N<sub>3</sub>ScTi<sub>2</sub> in #164 by PBEsol → volume 9.8 Å³ per atom
Al<sub>6</sub>RuSi<sub>2</sub> in #189 by HSE06 → volume 15.8 Å³ per atom
AuCuGaLa in #160 by PBEsol → orientationally averaged ρλ figure of merit 13.28 10⁻¹⁶ Ω m², ρ<sub>0λ</sub> within the basal plane 10.67 10⁻¹⁶ Ω m², ρ<sub>0</sub> × λ (∥ c) 26.00 10⁻¹⁶ Ω m², ν<sub>VRH</sub> 0.361, polycrystalline P-wave velocity 3.581 km/s, isotropic aggregate V<sub>S</sub> 1.671 km/s
CaLuGaSi in Amm2, on the lattice of CaLaGaSi by HSE06 → density of states within about 0.2 eV of the Fermi energy 0.475 states/eV per atom
Cu<sub>2</sub>Pd in #12 by r2SCAN → volume 12.7 Å³ per atom
Y3TaSe7 in Cmcm by MACE-MPA-0 (machine-learned potential) → enthalpy of formation -1.36 eV atom⁻¹
A15 Nb<sub>3</sub>Si in #223, +1% strain along the [110] axis, no transverse cell relaxation by LDA → density of states within about 0.2 eV of the Fermi energy 1.309 states/eV per atom, strain energy per atom 1.615 meV per atom, σ (uniaxial, tension positive) 2.944 GPa
Cu2Co2PtNi in P4/mmm, +0.5% biaxial strain in the (001) plane by EAM (force field) → volume 11.9 Å³ per atom
pseudobrookite-type MgO<sub>5</sub>Ti<sub>2</sub> by r2SCAN → enthalpy of formation -3.28 eV atom⁻¹ [measured: formation enthalpy -2509 kJ/mol (298 K, NIST-JANAF thermochemical tables)]
ordered LiBa<sub>0.5</sub>Ca<sub>0.5</sub>Bi in #164 by vdW-DF3-opt2 → single-crystal elastic constant C33 54.59 GPa, single-crystal elastic constant C44 27.87 GPa, ν<sub>VRH</sub> 0.182, polycrystalline P-wave velocity 3.393 km/s, isotropic aggregate V<sub>S</sub> 2.116 km/s, Debye characteristic temperature from elastic data 226.4 K
ordered W<sub>0.5</sub>Mo<sub>0.5</sub>Si<sub>0.5</sub>Ge<sub>1.5</sub> in #8 by LAK (remark: doubtful: it includes the strain energy of another functional's geometry) → enthalpy of formation 0.02 eV atom⁻¹
Cu<sub>6</sub>NiPt in #123 by EAM (force field) → single-crystal elastic constant C44 90.59 GPa, ν<sub>VRH</sub> 0.322, polycrystalline P-wave velocity 4.470 km/s, isotropic aggregate V<sub>S</sub> 2.291 km/s, Debye characteristic temperature from elastic data 337.2 K
AgS<sub>2</sub>Y in #113 by DD-r2SCANH → computed band-gap energy 2.53 eV
ordered CaHf<sub>0.5</sub>Zr<sub>0.5</sub>Sb<sub>0.5</sub>P<sub>1.5</sub> in #6, (001) plane strained biaxially by +1%, remaining dimensions unchanged by r2SCAN → ⟨d<sub>NN</sub>⟩ 2.750 Å, minimum first-shell coordination distance d<sub>min</sub> of Hf 2.632 Å, maximum first-shell bond length around hafnium 2.897 Å
Ag<sub>2</sub>CaTe<sub>2</sub> in #164 by PBEsol on HSE06 bands with spin–orbit coupling → μ<sub>n</sub> (directional avg., T = 300 K) 455.3 cm2/V·s, electron mobility perpendicular to the c axis at 300 K 411.6 cm2/V·s, c-axis component of the electron mobility tensor at 300 K 542.6 cm2/V·s, directionally averaged hole mobility at 300 K 107.8 cm2/V·s, 300 K ab-plane hole mobility μ<sub>h</sub> 121.6 cm2/V·s, hole drift mobility μ<sub>p</sub> (∥ c, T = 300 K) 80.04 cm2/V·s
Nb<sub>4</sub>Ta<sub>3</sub> in #139, under biaxial strain of -0.8% in the (001) plane by PET-OMAD-S (machine-learned potential) → volume 17.5 Å³ per atom
W2AuPd3 in Pmm2, +2.4% uniaxial strain along [001], other dimensions held by r2SCAN → ⟨d<sub>NN</sub>⟩ 2.755 Å, minimum first-shell coordination distance d<sub>min</sub> of Pd 2.739 Å, maximum first-shell bond length around palladium 2.960 Å
AlPd<sub>2</sub> in #36, keeping the Au<sub>2</sub>Al lattice by PBEsol (remark: without LO-TO splitting) → ω<sub>max</sub>(Γ) 252 cm-1
AuK in #225 by HSE06 → volume 40.2 Å³ per atom
Al<sub>9</sub>MoPtW in #149 by MACE-MPA-0 (machine-learned potential) (remark: without LO-TO splitting) → ω<sub>max</sub>(Γ) 327 cm-1
ordered KSe<sub>0.5</sub>S<sub>0.5</sub> in #186, under biaxial strain of +1.5% in the (0001) plane by LDA → strain energy per atom 2.180 meV per atom, average in-plane stress (σ<sub>xx</sub> + σ<sub>yy</sub>)/2 (tensile > 0) 0.817 GPa
C<sub>3</sub>NbTa<sub>2</sub> in #129 by WC → volume 11.1 Å³ per atom
K3TlIn2I6 in Cm by MS2 (remark: doubtful: it includes the strain energy of another functional's geometry) → enthalpy of formation -1.06 eV atom⁻¹
Lu5N4 in R-3m, on the lattice of Sc5N4 by r2SCAN+D3(BJ) → density of states within about 0.2 eV of the Fermi energy 0.271 states/eV per atom
CInOSc in #166 by PBEsol → shear modulus (VRH average) 71.53 GPa, modulus of elasticity (Hill average) 184.9 GPa, single-crystal elastic constant C11 280.4 GPa, single-crystal elastic constant C12 81.16 GPa, single-crystal elastic constant C13 91.61 GPa, single-crystal elastic constant C33 247.4 GPa
GaHf<sub>2</sub>N in #160, at a pressure of 2.5 GPa by HSE06 → density of states within about 0.2 eV of the Fermi energy 0.289 states/eV per atom, Fermi velocity averaged over the Fermi surface 6.033 10⁵ m/s
BaClH<sub>3</sub>Sr in #12 by PET-OMat-S (machine-learned potential) → enthalpy of formation -1.10 eV atom⁻¹
Ga<sub>2</sub>GeTe in #122, under biaxial strain of +2% in the (001) plane by CAM-B3LYP → computed band-gap energy 2.86 eV
ordered Mg<sub>0.375</sub>Hg<sub>0.375</sub>Zn<sub>0.25</sub>O in #99, keeping the Mg<sub>3</sub>Cd<sub>3</sub>Zn<sub>2</sub>O<sub>8</sub> lattice by optB88-vdW+U → density of states within about 0.4 eV of the Fermi energy 0.080 states/eV per atom
ordered BeCd<sub>0.5</sub>Hg<sub>0.5</sub>Te<sub>2</sub> in #82 by TASK → hole effective mass m<sub>h</sub>* harmonically averaged over directions 0.370 m0
zircon (O<sub>4</sub>SiZr), (110) plane strained biaxially by +4.5%, remaining dimensions unchanged by r2SCAN+D3(BJ) (remark: without LO-TO splitting) → ω<sub>max</sub>(Γ) 896 cm-1 [measured: unstrained O4SiZr (zircon, tetragonal, I41/amd): highest zone-centre phonon 1008 cm⁻¹ (Raman spectroscopy)]
LaSe<sub>2</sub> in #12 by LDA → volume 28.1 Å³ per atom